Calculated properties

* triclinic In₂GaBNP₃ in P1, -1% (010) biaxial strain: DFT (PBEsol) volume 17 Å^3/atom
* orthorhombic CdHgZn₂S₄ in Fmm2: HSE06 hybrid DFT calculated E_gap 2.0 eV
* tetragonal K₅AgO₂Po in P4/mmm: HISS ΘD (elastic) 191.9 K
* hexagonal TiNiGe in P6̄m2: HSE06 hybrid DFT bulk modulus K 172 GPa
* orthorhombic BaZn₂ in Imma: SOGGA volume 24 Å^3/atom
* tetragonal U₂Ru₂Ga in P4/mbm: PET-OMat-S (machine-learned potential) arithmetic mean of the Voigt and Reuss shear moduli 36.07 GPa, Young's modulus (Voigt–Reuss–Hill average) 100.2 GPa, second-order elastic constant C11 190.2 GPa, second-order elastic constant C12 124.7 GPa, second-order elastic constant C13 136.7 GPa, second-order elastic constant C33 173.6 GPa
* rhombohedral MgIn₄Sb₄S in R3m: HSE06 hybrid DFT (remark: doubtful: it includes the strain energy of another functional's geometry) heat of formation -0.4 eV atom⁻¹
* In6AlP5Sb2 in R3m: MACE-MPA-0+D3(BJ) (machine-learned potential) lowest optical-branch frequency at the BZ center (negative for an imaginary mode) 22.26 cm^-1
* Hf4Ni4BiSb3 in Fmm2: DFT-LDA electronic density of states near the Fermi level (within about 0.4 eV) 0.604 states/eV per atom
* monoclinic SnGe₄SiN₈ in Pm, strained +1.8% in shear between [100] and [010]: r2SCAN meta-GGA E_strained − E_unstrained 0.689 meV/atom, shear component of the stress tensor 0.960 GPa
* cubic Laves phase lanthanum dialuminide: MACE-MPA-0 (machine-learned potential) volume 22 Å^3/atom
* monoclinic Sb₆TeSe₃ in Pm: r2SCAN meta-GGA lattice constant a 7.226 Å, unit-cell edge length b 4.178 Å, c lattice constant 10.33 Å, theoretical density 6.154 g/cm³, mean distance to the closest neighbouring atom 2.883 Å, conventional unit cell angle β 108.7 degrees
* orthorhombic NKN in Pmm2: DFT (PBEsol) lattice constant a 3.937 Å, unit-cell edge length b 5.639 Å, c lattice constant 5.668 Å, theoretical density 4.538 g/cm³ [experimental value: K0.5Na0.5NbO3 (alloy, Amm2): density 4.46 g/cm³ (hot-pressed, dense ceramic)]
* cubic FeIn₄ in Im3̄m, all spins aligned parallel: r2SCAN meta-GGA electronic density of states near the Fermi level (within about 0.4 eV) 0.370 states/eV per atom, spin polarization near EF 16.02 %, largest atomic spin magnetic moment 2.488 μ_B
* hexagonal CaAuBi in P6₃mc, +1.5% (0001) biaxial strain: DFT (PBEsol) volume 26 Å^3/atom [experimental value: unstrained CaAuBi (F-43m): volume 26.80 Å³/atom (diffraction)]
* tetragonal Nb₅Se₂ in I4/mmm: rVV10 (remark: without LO-TO splitting) highest phonon wavenumber at q = 0 (without LO–TO splitting) 225 cm^-1
* tetragonal V₃Pd₂Pt in P4/mmm, uniaxial [110] strain of +2.4%, laterally clamped: PET-OMat-S (machine-learned potential) E_strained − E_unstrained 6.710 meV/atom, uniaxial stress (tension positive) 6.173 GPa
* monoclinic MgCd₃Te₄ in P2₁/m: DFT-LDA electronic density of states near the Fermi level (within about 0.4 eV) 0.308 states/eV per atom
* CaO4 in C2/c: r2SCAN meta-GGA theoretical density 3.151 g/cm³, mean distance to the closest neighbouring atom 1.556 Å, lattice constant a 4.758 Å, unit-cell edge length b 7.625 Å, c lattice constant 6.061 Å, conventional unit cell angle β 93.88 degrees
* monoclinic K₂Na₃Br₅ in C2/m: r2SCAN meta-GGA (remark: doubtful) reciprocal of the direction-averaged inverse hole effective mass 1.381 m_0
* SnPb2TeO4Br2 in Amm2, +1.2% biaxial strain in the (100) plane: r2SCAN meta-GGA electron band mass 0.35 m_0
* monoclinic CoNiCu₃ in Cm, strained +3.6% in shear between [001] and [010]: MACE-MPA-0 (machine-learned potential) E_strained − E_unstrained 4.428 meV/atom, shear component of the stress tensor 3.384 GPa
* triclinic tetrathiafulvalene (C₆H₄S₄), pressure: 4 GPa: r2SCAN+D3(BJ) lowest optical-branch frequency at the BZ center (negative for an imaginary mode) 37.98 cm^-1
* tetragonal carbon ditelluride in P4₂/mnm, pressure: 2 GPa: HSE06+D3 lattice constant a 6.533 Å, c lattice constant 4.372 Å, theoretical density 4.757 g/cm³, mean distance to the closest neighbouring atom 1.894 Å, shortest Te–neighbor distance in the first coordination shell 1.894 Å, longest Te bond length in the first coordination shell 1.894 Å
* Ga2Al4N3As3 in P3m1: r2SCAN+D3(BJ) (remark: doubtful: it includes the strain energy of another functional's geometry) heat of formation -0.5 eV atom⁻¹
* orthorhombic Hf₃Rh in Cmcm, in the unit cell of Ti₃Rh: PET-OMat-S (machine-learned potential) arithmetic mean of the Voigt and Reuss shear moduli 52.29 GPa, Young's modulus (Voigt–Reuss–Hill average) 147.4 GPa, VRH Poisson's ratio 0.410, longitudinal wave velocity of the polycrystalline aggregate 4.518 km/s, transverse sound velocity vt of the polycrystalline aggregate 1.767 km/s, ΘD (elastic) 237.5 K
* cubic WCu₇ in Fm3̄m: rVV10 heat of formation 0.3 eV atom⁻¹
* orthorhombic Hf₂SiNi₄Ge₄ in Immm: r2SCAN meta-GGA electronic density of states near the Fermi level (within about 0.4 eV) 0.428 states/eV per atom
* Ba3Ni2O6 in I4/mmm: HLE17 magnetization M 0.2 Bohr magnetons per atom
* 4H-gallium monoselenide, strained +1.5% in shear between [11̄00] and [112̄0]: CHGNet 0.3.0+D3(BJ) (machine-learned potential) E_strained − E_unstrained 0.096 meV/atom, shear component of the stress tensor 0.116 GPa
* γ-brass Au₉In₄: r2SCAN meta-GGA volume 19 Å^3/atom [experimental value: volume 18.34 Å³/atom (diffraction)]
* fcc Ar in Fm-3m, +1.6% biaxial strain in the (111) plane, other dimensions held: SCAN+rVV10 (remark: doubtful) reciprocal of the direction-averaged inverse hole effective mass 2.414 m_0